DFT results

Calculations on SnMoS<sub>2</sub>Se<sub>2</sub> (space group P-6m2) with optB86b-vdW (remark: without LO-TO splitting) yield a highest Γ-point phonon frequency of 362 cm^-1.
Calculations on AgCu2I4 (space group P-42m) with HSE06 (remark: without LO-TO splitting) yield a highest Γ-point phonon frequency of 147 cm^-1.
Calculations on CsCO<sub>3</sub> (space group R-3c) with PBEsol (remark: without LO-TO splitting) yield a highest Γ-point phonon frequency of 1429 cm^-1.
Calculations on IBr (iodine bromide) (space group P2<sub>1</sub>/c) with HSE06+D3(BJ) (remark: doubtful: it relaxed to a cell whose proportions differ from the given one's by over 8%; without LO-TO splitting) yield a highest Γ-point phonon frequency of 244 cm^-1.
With r2SCAN, we obtain for Li<sub>3</sub>MoO<sub>3</sub>F<sub>3</sub> (space group R3) (at 4.5 gigapascals) (remark: without LO-TO splitting) a highest Γ-point phonon frequency of 953 cm^-1.
With PET-OMAD-S+D3(BJ) (machine-learned potential), we obtain for epsilon-indium monoselenide (space group P-6m2) (remark: without LO-TO splitting) a highest Γ-point phonon frequency of 229 cm^-1. When it is measured, the highest zone-centre phonon is 226 cm⁻¹ (Raman scattering).
With SevenNet-0 (machine-learned potential), we obtain for CoNi<sub>2</sub> (space group I4/mmm) (ε<sub>biax</sub> = +0.5% in the (001) plane) (remark: without LO-TO splitting) a highest Γ-point phonon frequency of 272 cm^-1.
Calculations on PoO<sub>2</sub> (polonium dioxide) (space group Fm-3m) (ε<sub>biax</sub> = +1% in the (001) plane) with SOGGA (remark: without LO-TO splitting) yield a highest Γ-point phonon frequency of 459 cm^-1.
Calculations on Ta<sub>4</sub>CN (space group C2/m) with PBEsol (remark: without LO-TO splitting) yield a highest Γ-point phonon frequency of 681 cm^-1.
With MACE-MPA-0 (machine-learned potential), we obtain for IrWO<sub>5</sub> (space group Amm2) (remark: without LO-TO splitting) a highest Γ-point phonon frequency of 805 cm^-1.
With r2SCAN, we obtain for Mg<sub>4</sub>S<sub>2</sub>SeTe (space group Amm2) (remark: without LO-TO splitting) a highest Γ-point phonon frequency of 335 cm^-1.
With r2SCAN, we obtain for rock salt indium(III) phosphide (ε<sub>biax</sub> = +0.5% in the (110) plane) (remark: without LO-TO splitting) a highest Γ-point phonon frequency of 159 cm^-1. As measured, unstrained InP (zinc blende, F-43m) has a highest zone-centre phonon of 302 cm⁻¹ (confocal micro-Raman).